As measured, PuPt (Cmcm) has a saturation moment per atom of 0.11 μB (magnetisation). At the HLE17 level, PuPt (R-3m) (remark: not the ground state) shows a net magnetization of 3.40 μB/atom. According to rev-vdW-DF2, monoclinic TeO₂ (#15) has an electron effective mass m* of 0.46 m_0. At the MS1 level, triclinic CuAgGa₂Se₄ (#1) (remark: doubtful: it includes the strain energy of another functional's geometry) shows an E_form of -0.38 eV per atom. According to PET-OMat-S (machine-learned potential), tetragonal ZrTaTi₂V₂Ru₂ (#115) has a volume per atom of 16.0 Å3/atom. At the LDA level, tetragonal BaZnO₂ (#129) shows a median of the optical transition energies of 7.524 eV. At the OFR2 level, cubic WMnFeZn (#216) (at the lattice parameters of WMnFeAl) shows an average DOS within approximately ±0.2 eV of the Fermi level of 0.849 states/eV per atom, an average electron speed at the Fermi level of 1.802 10⁵ m/s, a spin polarization near EF of -81.18 % and a maximum local spin moment of 0.790 μB. At the r2SCAN level, monoclinic B₈AsP₃Sb₄ (#5) shows an electron effective mass m* of 0.28 m_0. According to r2SCAN+SOC, orthorhombic Al₂TaC₂ (#71) (pressure: 3 GPa) has a volume per atom of 11.7 Å3/atom. At the HSE06+D3 level, orthorhombic CCl₂F₂ (#43) (pressure: 3 GPa) shows a longest Cl–neighbour distance in the first coordination sphere of 1.729 Å and a relative volume change of -20.40 %. At the PBEsol level, CsScMnI6 (P312) (+1.5% biaxial strain in the (0001) plane) shows a perpendicular strain ε⊥ along the (0001) normal of -1.922 %. At the HSE06 level, rhombohedral YScAl₂N₄ (#160) shows a computed band gap of 1.20 eV. As measured, C22H17N (C2) at ambient pressure has a volume of 9.67 Å³/atom (133 K, diffraction). According to r2SCAN+D3(BJ), monoclinic C₂₂H₁₇N (#5) (pressure: 4 GPa) has a volume per atom of 7.9 Å3/atom.